First-principles data

[DFT (PBE)] trigonal ordered NbMo0.5W1.5 [P3m1, trigonal]: density = 13.90 g/cm³, mean distance to the nearest neighbour = 2.777 Å, lattice constant a = 4.548 Å, lattice constant c = 5.559 Å, mean distance from Mo to its 8 nearest neighbours = 2.780 Å, mean distance from W to its 8 nearest neighbours = 2.782 Å
[TPSS] CuPt-ordered In0.5Ga0.5As, (11-20) face, 8.4 Å film (remark: doubtful: it includes the strain energy of another functional's geometry): surface energy = 0.44 J/m²
[PET-OMat-S (machine-learned potential)] C15 HfMo2, Nb atom occupying a Hf lattice site (NbHf), 1 in 8: substitution energy = 0.60 eV
[DFT (PBEsol)] NaMgF3 [Pnma], (001) surface, 8.0 Å film: electron affinity = 2.16 eV
[DFT (r2SCAN)] SrB6 [Pm-3m], (110) surface, 14.8 Å film: mean distance to the nearest neighbour = 1.881 Å, distance between the film's outermost nuclei = 13.55 Å, shortest distance between two atoms = 1.610 Å
[DFT (LDA)] MgZnRh4O8 [F-43m], neutral Rh vacancy, 28-atom cell (remark: doubtful): net spin moment of the cell = 0.002 μB, largest spin moment on one atom = 0.000 μB
[DFT (PBEsol)] rock salt hafnium mononitride [Fm-3m, cubic], (0 0 1) face, 11.3 Å film: mean distance to the nearest neighbour = 2.207 Å, distance between the film's outermost nuclei = 9.153 Å, shortest distance between two atoms = 2.148 Å
[DFT (LDA)] cubic zirconium mononitride, C atom occupying a N lattice site (CN), 1 in 16: density of states within about 0.4 eV of the Fermi level = 0.311 states/eV per atom
[DFT (PBEsol)] Zn3SeTe2 [I-4m2], Sb substituting for Te, 1 in 10 (remark: doubtful: the moment doesn't fit the electron count, so bands are partly filled on this k-mesh): net spin moment of the cell = 0.540 μB, largest spin moment on one atom = 0.052 μB
[DFT (LDA)] titania(B) [C2/m, monoclinic], (1 0 0) face, 17.3 Å film: electron affinity = 5.00 eV; vs expt.: TiO2 (rutile, P42/mnm): electron affinity 3.9 eV (approximate)
[PW91] B3 aluminium phosphide, (1 1 0) face, 9.7 Å film (remark: doubtful: it includes the strain energy of another functional's geometry): surface energy = 0.95 J/m²
[PET-OMat-S+D3(BJ) (machine-learned potential)] monoclinic ordered Hf0.75Zr0.25Se2 [C2/m, monoclinic], neutral Zr self-interstitial (Zr_i), 24-atom cell, from the pure elements: formation energy = -1.53 eV
[vdW-DF-cx] trigonal S1 Se1 Sn1 [P-3m1, trigonal], Ta atom occupying a Sn lattice site (TaSn), 25% Ta (remark: doubtful): net spin moment of the cell = 0.451 μB, largest spin moment on one atom = 0.285 μB
[SevenNet-l3i5 (machine-learned potential)] rhombohedral barium titanium oxide: volume = 13.6 Å³ per atom; vs expt.: volume 12.84 Å³/atom (diffraction)
[DFT (r2SCAN)] rhombohedral ordered Mg0.5Zn0.5O [R-3m, rhombohedral], F atom occupying an O lattice site (FO), 1 in 14: substitution energy = 1.49 eV
[DFT (r2SCAN)] CrB-type vanadium monoboride [Cmcm, orthorhombic], (0 0 1) face, 8.9 Å film: density of states within about 0.2 eV of the Fermi level = 0.405 states/eV per atom